formula & symmetry & case & functional & result & lab value \\
\hline
K2TeO4 & I4/mmm & on the lattice of Rb2TeO4 & TASK & calculated smallest direct gap 2.935 eV & - \\
ordered Mg$_{0.25}$Zn$_{0.75}$O & Cmmm, No. 65 & - & PBEsol+D3(BJ) & calculated smallest direct gap 1.283 eV & Mg0.25Zn0.75O (alloy, wurtzite, P63mc): band gap 3.8 eV (film, 300 K, optical absorption) \\
GaAl$_{2}$As$_{2}$Sb & Imm2, No. 44 & biaxial ε$_{∥}$ = +2.4%, (010) plane & r2SCAN+D4 & calculated smallest direct gap 1.412 eV & - \\
3R-MoS$_{2}$ & - & under uniaxial strain of +2% in the [0001] direction & DSH & calculated smallest direct gap 2.201 eV & - \\
SrHfO$_{3}$ & Cmcm, No. 63 & biaxial ε$_{∥}$ = +3%, (010) plane & HSE06 hybrid DFT & calculated smallest direct gap 5.293 eV & SrHfO3 (Pnma): band gap 6.1 eV (film, spectroscopic ellipsometry) \\
Cu2Ga2SeTe3 & C2 & -3.6% biaxial strain in the (001) plane & HSE06 hybrid DFT & calculated smallest direct gap 1.368 eV; energy relative to the unstrained cell 20.60 meV/atom; mean in-plane stress, positive in tension -3.598 GPa & - \\
AgScS$_{2}$ & P$\bar{4}$m2, No. 115 & - & DFT-LDA & calculated smallest direct gap 2.143 eV & - \\
TiO2-II & Pbcn & - & HSE06 hybrid DFT & calculated smallest direct gap 4.259 eV & TiO2 (anatase, I41/amd): smallest direct gap 3.5 eV \\
SO$_{3}$ & P2$_{1}$/c, No. 14 & [001]–[010] shear strain: +1.5% & HSE06+D3(BJ) & calculated smallest direct gap 7.848 eV; energy relative to the unstrained cell 0.065 meV/atom; shear stress 0.095 GPa & - \\
VAsO5 & P4/nmm & on the lattice of VPO5 & HSE06+D3 & calculated smallest direct gap 4.036 eV & - \\
Mg2Zn3Se3TeS & Cm & - & HSE06 hybrid DFT & calculated smallest direct gap 2.173 eV & - \\
ordered LiMg$_{0.5}$Zn$_{0.5}$As & P$\bar{4}$m2, No. 115 & - & LDA+SOC & calculated smallest direct gap 0.787 eV & - \\